Simulation summary

| crystal | symmetry | case | functional | V/N [Å3/atom] | measured |
|---|---|---|---|---|---|
| monoclinic BiIn$_2$N$_6$Sc$_2$Y | C2 | pressure: 2 GPa | SevenNet-0 (machine-learned potential) | 13.3 | - |
| orthorhombic CO$_5$Sb$_2$ | Imm2 | - | SevenNet-0+D3(BJ) (machine-learned potential) | 13.0 | - |
| ilmenite O$_3$SnZn | - | +2% (0001) biaxial strain | PET-OMat-S (machine-learned potential) | 12.2 | - |
| tetragonal GeSi$_3$ | P$\bar{4}$m2 | - | GFN1-xTB (tight binding) | 22.6 | - |
| antiperovskite Cr$_3$GaN | - | - | SevenNet-0 (machine-learned potential) | 11.2 | - |
| GeSi2O6 | C222 | at 4 GPa | PBEsol | 14.2 | - |
| trigonal C$_4$Si$_3$Ta | P3m1 | - | PBEsol | 11.3 | - |
| MoSTe | Cm | +1.5% uniaxial strain along [001] | LDA | 21.5 | - |
| cubic PbZrO3 | Pm-3m | - | SevenNet-l3i5 (machine-learned potential) | 14.9 | PbZrO3 (Pbam): volume = 14.27 Å³/atom (100 K, diffraction) |
| tetragonal CGe$_4$Si$_5$ | I$\bar{4}$m2 | -1% (001) biaxial strain | GFN1-xTB (tight binding) | 19.9 | - |
| SiGe | Cm | - | Tersoff (force field) | 21.3 | - |
| hexagonal N$_2$NbZr | P$\bar{6}$m2 | - | r²SCAN | 11.3 | - |
| Chevrel-phase LiMo$_6$Se$_8$ | - | -4.5% (0001) biaxial strain | GFN1-xTB (tight binding) | 19.4 | - |
| 14H-SiC | P3m1 | - | EDIP (force field) | 10.4 | volume = 10.35 Å³/atom (diffraction) |
| orthorhombic AuClTe$_2$ | Cmcm | - | PBEsol | 26.2 | volume = 26.16 Å³/atom (diffraction) |
| orthorhombic O$_5$SbTa | Cmmm | pressure: 10 GPa | PBE | 17.6 | - |
| monoclinic Hg$_3$MgO$_4$ | Pm | - | SevenNet-0+D3(BJ) (machine-learned potential) | 16.3 | - |
| 3R-S$_2$Ta | - | - | PBE+D3(BJ) | 18.7 | S2Ta (Fmm2): volume = 35.06 Å³/atom (diffraction) |
| monoclinic GeNiSiTi | Pm | +3% axial strain in the [100] direction | PBEsol | 14.1 | - |
| trigonal Cu$_2$GaInO$_4$ | P$\bar{3}$m1 | - | r2SCAN+D3(BJ) | 12.1 | - |
| orthorhombic AgAl$_2$Cu | Pmm2 | +3% axial strain in the [001] direction | PBE+D4 | 14.9 | - |
| orthorhombic HfSi$_4$Ti$_3$ | Pmmm | +1% (001) biaxial strain | PBE | 15.5 | - |
| orthorhombic MoS$_8$VW$_2$ | Pmm2 | - | PBE+D3(BJ) | 17.1 | - |
| tetragonal Ge$_4$SeSnTe$_4$ | P4mm | - | LDA | 27.4 | - |
| Sr2HfZrO6 | P4/mcc | +1.5% biaxial strain in the (001) plane | PBE | 14.4 | - |
| monoclinic Cr$_5$Li$_7$O$_{12}$ | C2/m | - | PBE+U | 9.0 | - |
| t-Se | - | pressure: 2 GPa | PBE+D3(BJ) | 22.9 | Se (P3121) at ambient pressure: volume = 27.26 Å³/atom (diffraction) |
| tetragonal Al$_5$V$_2$ | P4/mbm | +0.5% axial strain in the [100] direction | MACE-MPA-0 (machine-learned potential) | 15.8 | - |
| LiIrSc2 | Fm-3m | - | r²SCAN | 17.3 | - |
| tetragonal AlGa$_2$N$_4$Sc | P$\bar{4}$2m | - | PBEsol | 11.8 | - |
| SrTiO3 | P4/mbm | +1.6% biaxial strain in the (110) plane | PET-OMAD-S+D3(BJ) (machine-learned potential) | 11.8 | unstrained SrTiO3 (Pm-3m): volume = 11.85 Å³/atom (diffraction) |
| rhombohedral AgBiO$_2$ | R$\bar{3}$m | - | r²SCAN | 15.4 | - |